DFT results

compound  space group  case  method  remark  mean atomic volume [Å^3/atom]  lab value
ordered LiMg0.5Zn0.5As  P-4m2, #115  -  PET-MAD-S 1.6 (machine-learned potential)  -  18  -
S2 Se1 Y2  Immm, #71  -  DFT-r2SCAN  -  28  -
Mo1 Nb4  I4/m, #87  (001) plane strained biaxially by +1%  AM05  -  17  -
Al3 Ga2 In1 N6  Cm, #8  -  DFT-PBEsol  -  11  -
Al1 Ca1 Cu2  R-3m, #166  -  DFT-PBEsol  -  19  -
ScNi4Cu  F-43m  -  r2SCAN+rVV10  -  12  -
O6 Pb1 Si1 Te1  P312, #149  -  DFT-PBEsol  -  13  -
Ba2 O3 Sc1  Immm, #71  uniaxial strain ε = -0.75% along [001]  DFT-r2SCAN  -  18  -
Ge2 Si1  Imm2, #44  uniaxial strain ε = -4.5% along [001]  TM  -  21  -
ZnSnSeO6  P312  -  DFT (LDA)  -  11  -
ordered Mo0.5W0.5SeTe  P-6m2, #187  -  r2SCAN+rVV10  -  23  -
ordered Ga1.5Al0.5NP  Amm2, #38  -  DFT-r2SCAN  -  15  -
Ag1 Y2 Zr2  I4/mmm, #139  -  DFT-HSE06  -  25  -
Au1 Ba1 Ga1 La1  F-43m, #216  -  SCAN  -  29  -
As2 Cu4 Sr1  R-3m, #166  -  PET-OMat-S (machine-learned potential)  -  17  volume = 17.08 Å³/atom (diffraction)
La1 Ni1 Pt1 Sn1  R3m, #160  -  PET-OMat-S (machine-learned potential)  -  22  -
stannite-type Cu2CdSnTe4  -  -  DFT (LDA)  -  28  -
Cl6 Pb1 Rh1  R-3m, #166  -  DFT-PBEsol  doubtful  32  -
Bi1 Na1 Sr1 Zn1  F-43m, #216  -  rev-vdW-DF2  -  29  -
Ca1 O6 Pt1 Sr1 Ti1  I-4, #82  -  DFT (LDA)  -  11  -
Cd3 Se1 Te5 Zn3  P3m1, #156  -  PET-MAD-S 1.6 (machine-learned potential)  -  31  -
Ca2 Ni1 Rh1 Zn1  Cm, #8  -  DFT-PBEsol  -  19  -
N1 Nb1 Ti1  P4/nmm, #129  -  DFT-r2SCAN  -  13  -
Al1 O3 Pb1  P-31m, #162  -  DFT-r2SCAN  -  15  -